GGA-PBE run on L12-ordered Fe3Pt finished: a-axis lattice constant = 3.737 angstrom [lab value: a = 3.72 Å]
LAK run on spinel LiTi2O4 finished: volume = 10.7 Å3/atom [lab value: volume 10.55 Å³/atom (diffraction)]
revTPSS run on CoGa3 (P42/mnm) finished: formation energy per atom = -0.30 eV/atom [lab value: formation enthalpy -118 kJ/mol, or -0.305 eV per atom (give or take 0.023, by high-temperature direct synthesis calorimetry)]
rVV10 run on monazite CePO4 finished: formation energy per atom = -3.09 eV/atom [lab value: formation enthalpy -464.6 kcal/mol (monazite)]
HSEsol run on K2Hg3Sn2S8 (Aea2) finished: calculated band gap = 2.26 eV [lab value: band gap 2.4 eV (α, orthorhombic)]
vdW-DF2 run on Cs2AgF4 (Cmce) finished: a-axis lattice constant = 14.676 angstrom, lattice parameter b = 6.604 angstrom, c = 6.604 angstrom
BLYP run on sylvanite AgAuTe4 (remark: the same as without the splitting, since it is a metal in BLYP) finished: highest zone-centre mode frequency (LO/TO splitting included) = 150 cm⁻¹
HISS run on chalcopyrite CuInSe2 (I-42d, tetragonal), geometry optimized with r2SCAN finished: calculated Eg^dir = 1.16 eV [lab value: band gap 1.05 eV (chalcopyrite, p-type)]
r2SCANh run on vacancy-ordered layered perovskite Cs3Bi2Br9 finished: calculated band gap = 3.38 eV [lab value: band gap 2.54 eV (undoped)]
SCAN run on CsB3O5 (P212121) finished: calculated Eg^dir = 6.07 eV [lab value: optical gap 7.42 eV (absorption edge)]
MS2 run on åkermanite (Ca2MgSi2O7) finished: aggregate shear modulus = 39.2 GPa, isotropic Young's modulus = 103 GPa, effective isotropic Poisson ratio = 0.320, C11 = 156 GPa, C12 = 87.5 GPa, C13 = 53.8 GPa [lab value: C11 175 GPa (295 K, piezoelectric resonance), C13 66 GPa (295 K, piezoelectric resonance)]
r2SCANh run on zircon-type GdVO4 (remark: in its own antiferromagnetic order) finished: net magnetic moment μ = 0.00 μB/atom
PBE+D3 run on CeCu2Si2 (I4/mmm, tetragonal) finished: bulk modulus B = 128 GPa [lab value: bulk modulus 120 GPa]
HSE run on Ca4LaO(BO3)3 (Cm) finished: aggregate shear modulus = 41.5 GPa, isotropic Young's modulus = 109 GPa, effective isotropic Poisson ratio = 0.316, C11 = 159 GPa, C12 = 64.7 GPa, C13 = 78.5 GPa
rVV10 run on scheelite-type LiGdF4 finished: a-axis lattice constant = 5.240 angstrom, c = 11.055 angstrom
DD-r2SCANH with spin-orbit coupling run on Rb5Li6B11O22 (C2, monoclinic), geometry optimized with r2SCAN finished: calculated band gap = 8.59 eV
optB86b-vdW run on LaV2Al20 (Fd-3m, cubic) finished: formation energy per atom = -0.22 eV/atom
LDA run on 1:2 ordered perovskite Ba3MgTa2O9 (remark: of the electrons alone, at long wavelengths) finished: optical index n = 2.16, linear birefringence = 0.0247
AM05 run on tetragonal WSi2 (I4/mmm) finished: bulk modulus B = 240 GPa [lab value: bulk modulus 222 GPa]
B3LYP run on A-La2O3 finished: formation energy per atom = -3.71 eV/atom [lab value: formation enthalpy -3.718 eV/atom (hexagonal, 298.15 K)]
vdW-DF3-opt2 run on C15 ZrV2 (Fd-3m) finished: longitudinal acoustic velocity (vL) = 4.99 km/s, S-wave velocity VS = 1.38 km/s, θD = 184 K [lab value: Debye temperature 230 K (from the room-temperature elastic constants, on a polycrystal)]
rVV10 run on Cs2Hg6S7 (P42nm, tetragonal) finished: formation energy per atom = -0.43 eV/atom
r²SCAN run on YNiC2 (Amm2, orthorhombic) finished: a-axis lattice constant = 3.613 angstrom, lattice parameter b = 4.484 angstrom, c = 5.979 angstrom [lab value: a = 3.573, b = 4.508, c = 6.035 Å (orthorhombic CeNiC2-type, Amm2 setting, powder XRD, on the paper's own axes)]
r2SCAN+D3 run on PbO (P4/nmm, tetragonal) finished: formation energy per atom = -1.26 eV/atom [lab value: formation enthalpy -219 kJ/mol (litharge, 298 K)]
BLYP run on RbSb (P212121, orthorhombic) finished: volume = 48.6 Å3/atom [lab value: volume 42.17 Å³/atom (diffraction)]
r2SCANh run on α-ZrW2O8 finished: volume = 17.6 Å3/atom [lab value: volume 17.44 Å³/atom (diffraction)]
optB88-vdW run on CdI2-type TiTe2 finished: a-axis lattice constant = 3.796 angstrom, c = 6.611 angstrom [lab value: a = 3.782 Å (CdI2 type, X-ray diffraction)]
r2SCAN0 run on β-SrCN2 finished: calculated band gap = 5.23 eV
OFR2 run on Hf2SnC MAX phase (P63/mmc, hexagonal) finished: volume = 17.1 Å3/atom
BEEF-vdW run on scheelite-type BaWO4 (I41/a, tetragonal) finished: a-axis lattice constant = 5.717 angstrom, c = 13.019 angstrom [lab value: a = 5.604, c = 12.708 Å (X-ray powder diffraction)]
PET-OMAD, Reuss's bound at 300 K, on a structure that the potential relaxed and DFT didn't run on AlSb finished: bulk modulus B = 51 GPa [lab value: bulk modulus 59.3 GPa (sphalerite, 300 K, from elastic constants, ultrasonic wave propagation)]
r2SCAN+D3 run on orthorhombic Cr7C3 finished: a-axis lattice constant = 4.467 angstrom, lattice parameter b = 6.906 angstrom, c = 11.905 angstrom [lab value: a = 4.526, b = 7.01, c = 12.142 Å (diffraction, on the paper's own axes)]